{"formula": "Na2Zn2O3", "sg": "P2_1/c", "xc": "DFT-PBE", "atomic volume [Å3/atom]": 13.3, "measured": "volume 12.91 Å³/atom (diffraction)"}
{"formula": "PdUO4", "sg": "P2_1/c", "xc": "DFT-r2SCAN", "shear modulus G [GPa]": 41, "modulus of elasticity [GPa]": 109}